{"formula": "orthorhombic ordered AlP₀.₂₅As₀.₇₅", "sg": "Amm2, no. 38", "xc": "GFN1-xTB (tight binding)", "shear modulus (Hill average) [GPa]": 30.39, "Young's modulus (Hill average) [GPa]": 79.45, "Poisson's ratio (Hill average)": 0.307, "Vickers hardness (empirical estimate) [GPa]": 4.590, "longitudinal speed of sound in a polycrystal [km/s]": 5.580, "transverse speed of sound in a polycrystal [km/s]": 2.945}
{"formula": "orthorhombic PdPtFe₂", "sg": "Pmm2, no. 25", "xc": "EAM (force field)", "shear modulus (Hill average) [GPa]": 40.40, "Young's modulus (Hill average) [GPa]": 112.6, "Poisson's ratio (Hill average)": 0.393, "longitudinal speed of sound in a polycrystal [km/s]": 4.152, "transverse speed of sound in a polycrystal [km/s]": 1.743, "elastic Debye temperature [K]": 250.2}
{"formula": "beta-lithium antimonide", "case": "with the lattice vectors of Li₃Bi", "xc": "SevenNet-0 (machine-learned potential)", "shear modulus (Hill average) [GPa]": 8.09, "Young's modulus (Hill average) [GPa]": 21.60, "elastic constant C11 [GPa]": 23.79, "elastic constant C12 [GPa]": 20.82, "elastic constant C44 [GPa]": 20.40}
{"formula": "CsCl-type SiRu", "sg": "Pm3̄m, no. 221", "case": "with the lattice vectors of AlRu", "xc": "PET-OMat-S (machine-learned potential)", "shear modulus (Hill average) [GPa]": 84.68, "Young's modulus (Hill average) [GPa]": 220.2, "elastic constant C11 [GPa]": 391.3, "elastic constant C12 [GPa]": 79.88, "elastic constant C44 [GPa]": 54.93}
{"formula": "indium nitride (InN)", "experimental value": "C12 104 GPa (298 K); InN (P63mc): C11 225 GPa (film, grazing-incidence inelastic x-ray scattering), C13 108 GPa (film, grazing-incidence inelastic x-ray scattering), C33 265 GPa (film, grazing-incidence inelastic x-ray scattering)", "xc": "GFN1-xTB (tight binding)", "shear modulus (Hill average) [GPa]": 28.51, "Young's modulus (Hill average) [GPa]": 76.11, "elastic constant C11 [GPa]": 118.5, "elastic constant C12 [GPa]": 56.90, "elastic constant C13 [GPa]": 52.31, "elastic constant C33 [GPa]": 130.5}
{"formula": "Zn2SSe", "sg": "R3m", "xc": "vdW-DF-C09", "shear modulus (Hill average) [GPa]": 23.90, "Young's modulus (Hill average) [GPa]": 64.55, "energy relative to the P3m1 structure [meV/atom]": -1.86}
{"formula": "rhombohedral ordered Cd₀.₅Zn₀.₅O", "sg": "R3̄m, no. 166", "xc": "DFT (r2SCAN)", "shear modulus (Hill average) [GPa]": 54.24, "Young's modulus (Hill average) [GPa]": 146.9, "energy relative to the R3m structure [meV/atom]": -8.36, "Poisson's ratio (Hill average)": 0.354, "longitudinal speed of sound in a polycrystal [km/s]": 5.588}
{"formula": "monoclinic GeCO₄", "sg": "P2, no. 3", "xc": "SevenNet-0 (machine-learned potential)", "shear modulus (Hill average) [GPa]": 46.92, "Young's modulus (Hill average) [GPa]": 116.7, "Poisson's ratio (Hill average)": 0.243, "longitudinal speed of sound in a polycrystal [km/s]": 5.967, "transverse speed of sound in a polycrystal [km/s]": 3.475, "elastic Debye temperature [K]": 522.7}
{"formula": "orthorhombic CrMo₂N₃", "sg": "Cmc2₁, no. 36", "xc": "PET-OMat-S (machine-learned potential)", "shear modulus (Hill average) [GPa]": 177.3, "Young's modulus (Hill average) [GPa]": 442.0, "Poisson's ratio (Hill average)": 0.247, "longitudinal speed of sound in a polycrystal [km/s]": 7.973, "transverse speed of sound in a polycrystal [km/s]": 4.624, "elastic Debye temperature [K]": 720.2}
{"formula": "InGaN2", "sg": "P3m1", "xc": "PET-OMat-S (machine-learned potential)", "shear modulus (Hill average) [GPa]": 76.68, "Young's modulus (Hill average) [GPa]": 193.8, "elastic constant C11 [GPa]": 241.0, "elastic constant C12 [GPa]": 86.80, "elastic constant C13 [GPa]": 72.77, "elastic constant C33 [GPa]": 285.3}
{"formula": "monoclinic Hf₆CN₃", "sg": "Pm, no. 6", "xc": "PET-OMAD-S (machine-learned potential)", "shear modulus (Hill average) [GPa]": 109.6, "Young's modulus (Hill average) [GPa]": 275.4, "Poisson's ratio (Hill average)": 0.256, "longitudinal speed of sound in a polycrystal [km/s]": 4.972, "transverse speed of sound in a polycrystal [km/s]": 2.846, "elastic Debye temperature [K]": 392.4}
{"formula": "orthorhombic Ni₄CoSi₁₀", "sg": "Immm, no. 71", "xc": "PET-OMat-S (machine-learned potential)", "shear modulus (Hill average) [GPa]": 44.82, "Young's modulus (Hill average) [GPa]": 121.8}